Computed values

Y₄C₂SSe (space group P-6m2) was studied in r2SCAN, where its mean atomic volume equals 20 Å^3/atom.

Within r2SCAN+SOC, ordered Ge₀.₅Si₃.₅C (space group R3m) (pressure: 2 GPa) is found to have a mean atomic volume of 16 Å^3/atom.

Within r2SCAN+rVV10, Sr3PdAs4 (space group Immm) (+2.4% biaxial strain in the (001) plane) is found to have a mean atomic volume of 28 Å^3/atom.

Within TPSS, B2 FeSi (ε_biax = -2% in the (110) plane) is found to have a mean atomic volume of 10 Å^3/atom.

Within LDA, ZrTaC₂ (space group P-3m1) is found to have a mean atomic volume of 12 Å^3/atom.

Within HSE06, NiSi2 (space group Fm-3m) (+1% biaxial strain in the (001) plane) is found to have a mean atomic volume of 13 Å^3/atom. In experiments on unstrained NiSi2 (Fm-3m), the volume is 13.17 Å³/atom (diffraction).

ordered RuGa₀.₅Al₀.₅ (space group Fm-3m) was studied in r2SCAN, where its mean atomic volume equals 13 Å^3/atom.

SrMgGaGe₂ (space group I-4m2) was studied in PBEsol, where its mean atomic volume equals 22 Å^3/atom.

Within HSE06, InGa4P2Bi3 (space group R3m) is found to have a mean atomic volume of 28 Å^3/atom.

Within PET-OMat-S (machine-learned potential), cubic perovskite BaMoO₃ is found to have a mean atomic volume of 14 Å^3/atom.

SrMg₅Pd₂ (space group Immm) was studied in SevenNet-0 (machine-learned potential), where its mean atomic volume equals 23 Å^3/atom.

Within MACE-MPA-0 (machine-learned potential), ScTaO₄ (space group Cmmm) is found to have a mean atomic volume of 12 Å^3/atom.